formula  space group  theory  volume per atom [A^3/atom]  experimental value
olivine-type Ca₂S₄Si  -  r²SCAN  24.7  -
BiCl₆Tl  C2/m, #12  vdW-DF3-opt2  28.3  -
AlLiO₂  P6₃mc, #186  r²SCAN  8.0  AlLiO2 (P41212): volume 10.52 Å³/atom (diffraction)
AlInS₃  Cmc2₁, #36  r2SCAN+rVV10  22.3  -